Simulation summary

Compound & Symmetry & measured & Method & Remark & Heat of formation [eV atom⁻¹] \\
\hline
Nb$_{3}$HfTa$_{4}$C$_{4}$ & P1 & - & PBEsol & - & -0.62 \\
Pd$_{2}$ScAg$_{2}$ & C2/m & - & r2SCAN-L & - & -0.43 \\
Zn$_{2}$Ir$_{4}$TiHf & P4/mmm & - & r2SCAN+SOC & doubtful: it includes the strain energy of another functional's geometry & -0.81 \\
AlFe$_{2}$Mn & Fm-3m & - & MS-B86bl & not the ground state & -0.20 \\
SrPdO3 & P63mc & - & r2SCAN & - & -1.60 \\
Al$_{2}$Pt$_{2}$YMg & P-3m1 & - & r2SCAN & - & -1.05 \\
CdPbNa$_{2}$Cl$_{6}$ & R3 & - & vdW-DF-cx & doubtful: it includes the strain energy of another functional's geometry & -1.51 \\
MoCu2 & C2/c & - & HSE06 & doubtful: it includes the strain energy of another functional's geometry & 0.42 \\
ZnSeSC2O6F6 & R3 & - & HSE06+D3(BJ) & - & -1.36 \\
WTaTi$_{2}$N$_{2}$ & P4mm & - & HSE06 & - & -0.55 \\
YInN2 & Pmn21 & - & LDA & doubtful: it includes the strain energy of another functional's geometry & -1.14 \\
Mo$_{2}$NbSiC$_{4}$ & P3m1 & - & BLYP & doubtful: it includes the strain energy of another functional's geometry & 0.01 \\
Cu$_{4}$PtTi & F-43m & - & r2SCAN-L & - & -0.26 \\
Ti$_{2}$NP & R3m & - & RPA@r2SCAN & - & -1.41 \\
RhAlLi$_{2}$O$_{4}$ & P2/m & - & N12 & doubtful: it includes the strain energy of another functional's geometry & -1.94 \\
TiGeO$_{4}$ & I-4m2 & - & MACE-MPA-0 (machine-learned potential) & - & -2.46 \\
P$_{2}$Se & P2$_{1}$/m & - & r2SCAN+rVV10 & doubtful: it includes the strain energy of another functional's geometry & -0.01 \\
TiMoC & R-3m & - & PBEsol & - & -0.48 \\
In$_{4}$YP$_{5}$ & I-4m2 & - & r2SCAN+D3(BJ)-ATM & - & -0.52 \\
AlRbCl$_{6}$ & P1 & - & LDA & doubtful: it includes the strain energy of another functional's geometry & -1.49 \\
Cs$_{3}$SO$_{4}$Cl & P-43m & - & SevenNet-0 (machine-learned potential) & - & -1.82 \\
K3Sc3Te5Se & Cm & - & PBEsol & - & -1.31 \\
Zn$_{3}$PbTeS$_{3}$ & Pm & - & HSE06 & - & -0.66 \\
FePt & P4/nmm & FePt (P4/mmm): formation enthalpy = -45.9 kJ/mol (give or take 0.02) & TM & - & -0.11 \\
NbNi2Si2 & P4/mbm & - & LAK & doubtful: it includes the strain energy of another functional's geometry & -0.37 \\
Ga$_{2}$Mg$_{2}$Se$_{3}$Te$_{2}$ & P-3m1 & - & HSE06+D3(BJ) & doubtful: it includes the strain energy of another functional's geometry & -0.91 \\
Rh$_{2}$LaSi$_{2}$P & I4/mmm & - & HSE06 & - & -1.05 \\
AgNi$_{5}$ & P4/mmm & - & MACE-MPA-0 (machine-learned potential) & - & 0.12 \\
OsSr$_{2}$O$_{6}$ & P-3 & - & HSE06 & - & -1.74 \\
SrGe2Te3 & P-3m1 & - & optB88-vdW & - & -0.63 \\
Ta$_{4}$TiZr$_{3}$Si$_{4}$ & Amm2 & - & optB86b-vdW & doubtful: it includes the strain energy of another functional's geometry & -0.65 \\
Mg$_{2}$PbSrO$_{2}$S$_{2}$ & P3m1 & - & r2SCAN+rVV10 & - & -2.02 \\